DFT results

InNaSe₄Sn (space group I-4, #82) | HSE06 hybrid DFT | calculated bandgap: 2.5 eV
P₄Sr₃ (space group Fdd2, #43) | r2SCAN meta-GGA | calculated bandgap: 1.1 eV
Cr₂NiS₄ (space group C2/m, #12) | HSE06 hybrid DFT | calculated bandgap: 1.6 eV
Li₄MnNi₃O₁₆P₄ (space group Pm, #6) | r2SCAN+U | calculated bandgap: 3.1 eV
wolframite InNbO₄ | DD-RSH-CAM with spin-orbit coupling | calculated bandgap: 5.8 eV
Ba2GdWO6 (space group Fm-3m) | r2SCAN meta-GGA | calculated bandgap: 0.0 eV
Cd3CoFe8O16 (space group P-4m2) | r2SCAN+U | calculated bandgap: 1.4 eV
C₆HfNb₅ (space group C2/m, #12) | r2SCAN meta-GGA | calculated bandgap: 0.0 eV
spinel Ga₂O₄Zn (space group Fd-3m, #227) | DD-RSH-CAM with spin-orbit coupling | calculated bandgap: 5.8 eV
La₂O₁₂W₃ (space group C2/c, #15) | HSE06 hybrid DFT | calculated bandgap: 5.3 eV
Mo₃O₁₀Rb₂ (space group C2/c, #15) | r2SCANh | calculated bandgap: 4.7 eV
RhZr (space group Cmcm, #63) | r2SCAN meta-GGA | calculated bandgap: 0.0 eV [measured: RhZr (phase not stated): band gap 0 eV (a metal, no gap)]
LuWO4 (space group P2/c) | r2SCANh | calculated bandgap: 1.3 eV
ZrCuSiAs-type LaZnAsO (space group P4/nmm) | HSE06 hybrid DFT | calculated bandgap: 1.4 eV [measured: band gap 1.5 eV (tetragonal ZrCuSiAs-type, quoted from earlier work)]
C₆Rb (space group P6₃/mmc, #194) | r2SCAN meta-GGA | calculated bandgap: 0.0 eV
Al₂PbTe (space group I-42d, #122) | HSE06+D3 | calculated bandgap: 1.3 eV
Hg₅O₁₀Re₂ (space group P2₁/c, #14) | G0W0 with spin-orbit coupling | calculated bandgap: 2.9 eV
O₈Sr₂Ti₃ (space group Cmm2, #35) | HSE06 hybrid DFT | calculated bandgap: 3.3 eV
OSeTh (space group P4/nmm, #129) | DD-r2SCANH with spin-orbit coupling | calculated bandgap: 1.5 eV [measured: band gap 1.65 eV (single crystal, single-crystal optical absorption)]
Ba₂SiTe₄ (space group P2₁/m, #11) | HSE06 hybrid DFT | calculated bandgap: 1.8 eV
AsCdGaS (space group R3m, #160) | HSE06 hybrid DFT | calculated bandgap: 1.5 eV
ordered Sc₀.₂₅In₀.₇₅N (space group Cm, #8) | HSE06 hybrid DFT | calculated bandgap: 1.7 eV
Ca₅Cd₂ (space group Ibam, #72) | r2SCAN meta-GGA | calculated bandgap: 0.0 eV
Fe₃Si (space group Fm-3m, #225) | r2SCAN meta-GGA | calculated bandgap: 0.0 eV [measured: band gap 0 eV (metallic, no gap)]
perovskite CaO₃Sn | DD-r2SCANH with spin-orbit coupling | calculated bandgap: 5.4 eV [measured: band gap 4.4 eV (powder, diffuse reflectance)]
Sr-åkermanite (MgO₇Si₂Sr₂) (space group P-42₁m, #113) | HSE06 hybrid DFT | calculated bandgap: 6.3 eV [measured: optical gap 7.29 eV (powder, 10 K, host exciton peak in synchrotron VUV excitation spectrum)]
ordered Cd₀.₅Zn₀.₅GeP₂ (space group I-4, #82) | HSE06 hybrid DFT | calculated bandgap: 1.9 eV
BaMn₆O₁₂ (space group C2/m, #12) | HSE06 hybrid DFT | calculated bandgap: 1.9 eV
HfSSe (space group P3m1, #156) | HSE06 hybrid DFT | calculated bandgap: 1.5 eV
ordered Mg₀.₅Hg₀.₅S (space group P-4m2, #115) | HSE06 hybrid DFT | calculated bandgap: 2.1 eV
In₅Lu₃O₁₂ (space group Ia-3d, #230) | HSE06 hybrid DFT | calculated bandgap: 3.2 eV
Ba3Y4O9 (space group R32) | r2SCAN meta-GGA | calculated bandgap: 3.9 eV [measured: Ba3Y4O9 (R3): band gap 5.59 eV (powder, diffuse reflectance)]